DFT results

We ran HSE on NdVO3 (space group P-1) and found that its optical dielectric constant is 4.91, its optical refractive index is 2.22, its birefringence δ is 0.125, its reflectivity below the band gap is 0.143 and its high-frequency polarizability α∞ is 8.04 Å³ per formula unit.
We ran r2SCAN and r2SCAN+rVV10 on CaLaAgTe3 (space group P21/m) and found that its optical dielectric constant is 8.35, its ionic dielectric constant is 6.86, its optical refractive index is 2.89, its birefringence δ is 0.251, its reflectivity below the band gap is 0.236 and its high-frequency polarizability α∞ is 31.7 Å³ per formula unit.
When Y3FeO6 (space group Cmc21) is calculated with r2SCAN+U and HSE06, the elastic stiffness C44 is 55.5 GPa, the elastic stiffness C55 is 51.4 GPa and the elastic stiffness C66 is 49.4 GPa.
When electron carriers in AgCuGa2Te2Se2 (space group C2) is calculated with HSE06 + spin-orbit coupling, the Seebeck coefficient α for a doping density of 1e+18/cm³ at 300 K is -219 uV/K, the Seebeck coefficient α for a doping density of 1e+19/cm³ at 300 K is -75 uV/K and the Seebeck coefficient α for a doping density of 1e+20/cm³ at 300 K is -36 uV/K.
We ran r2SCAN+U and HSE06 on V4Mo2O13 (space group P1) (remark: signs depend on the cell's orientation) and found that its e31 is 0.02 C m⁻², its e32 is -0.14 C m⁻², its e33 is 0.61 C m⁻², its e34 is -0.25 C m⁻², its e35 is 0.30 C m⁻² and its e36 is -0.19 C m⁻².
We ran r2SCAN+rVV10 on Sr4SiP4 (space group P42/nmc) (at 300 K) and found that its wavenumber below which vibrational modes carry 50% of the heat current is 40 cm^-1 and its wavenumber below which vibrational modes carry 90% of the heat current is 89 cm^-1.
When h-MnScO3 is calculated with r2SCAN+U, the average on-site force constant of Mn is 308 N/m, the average on-site force constant of Sc is 215 N/m and the average on-site force constant of O is 209 N/m.
We ran r²SCAN on BaSi6ON8 (space group Imm2) and found that its maximum e33 over all directions is 0.94 C m⁻², its maximum longitudinal piezoelectric strain coefficient is 3.4 pC/N, its largest piezoelectric shear constant d is 6.8 pC/N, its hydrostatic piezoelectric strain coefficient (magnitude) is 2.7 pC/N, its maximum g33 over all directions is 32.3 mV m/N and its largest electromechanical coupling k_t² is 2.4 %.
We ran r²SCAN on AuTaS2 (space group P-6m2) (remark: may be too low, without LO-TO splitting) and found that its highest phonon frequency ω_max is 460 cm^-1.
When LaAg2O4 (space group C2/c) is calculated with r²SCAN, the highest phonon frequency ω_max is 580 cm^-1, the ωLO,max at Γ is 575 cm^-1, the average phonon wavenumber is 284 cm^-1, the Debye temp. (from avg. phonon frequency) is 546 K, the width of the largest phonon bandgap is 17 cm^-1 and the vibrational zero-point energy is 52.9 meV atom⁻¹.
We ran r²SCAN on Ba2CuPO (space group P21/m) and found that its vibrational free energy at 50 K is 29 meV atom⁻¹, its vibrational free energy at 100 K is 24 meV atom⁻¹, its vibrational free energy at 200 K is 2 meV atom⁻¹, its vibrational free energy at 298 K is -31 meV atom⁻¹, its vibrational free energy at 600 K is -174 meV atom⁻¹ and its vibrational free energy at 1000 K is -423 meV atom⁻¹.
When electron carriers in Ba2SrWO6 (space group R-3) is calculated with HSE06 + spin-orbit coupling, the Seebeck coefficient α for a doping density of 1e+18/cm³ at 600 K is -677 uV/K, the Seebeck coefficient α for a doping density of 1e+19/cm³ at 600 K is -479 uV/K, the Seebeck coefficient α for a doping density of 1e+20/cm³ at 600 K is -284 uV/K and the Seebeck coefficient α for a doping density of 1e+21/cm³ at 600 K is -114 uV/K.
When nickel tungstate (NiWO4) (space group P21/c) is calculated with r2SCAN+U (remark: has imaginary modes; without LO-TO splitting), the highest phonon wavenumber at q = 0 (without LO–TO splitting) is 916 cm^-1. When NiWO4 (wolframite, monoclinic P2/c) is measured, the highest zone-centre phonon is 890 cm⁻¹ (powder, Raman spectroscopy).
When Ag3Bi3TiS8 (space group R-3m) is calculated with HSE06 + spin-orbit coupling, the Seebeck coefficient S (undoped, DOS scattering, 600 K) is 620 uV/K and the Seebeck coefficient S (undoped, DOS scattering, 900 K) is 472 uV/K.
When the N 1s XPS peak of chalcopyrite-type CuPN2 (reference: TiN, in space group 225) is calculated with r²SCAN, the core-electron binding energy (CEBE) measured from the VB top is 398.27 eV, the core-level shift is 1.10 eV, the initial-state contribution to the binding energy shift is -0.20 eV and the screening contribution to ΔEB is 1.30 eV.
When niobium dioxyfluoride (NbO2F) (space group Cc) is calculated with r²SCAN, the ν of the strongest IR band is 572 cm^-1, the integrated molar absorption coefficient of the strongest IR band is 2300 km/mol, the sum of IR intensities is 8765 km/mol and the highest LO frequency of the IR-active modes is 1030 cm^-1.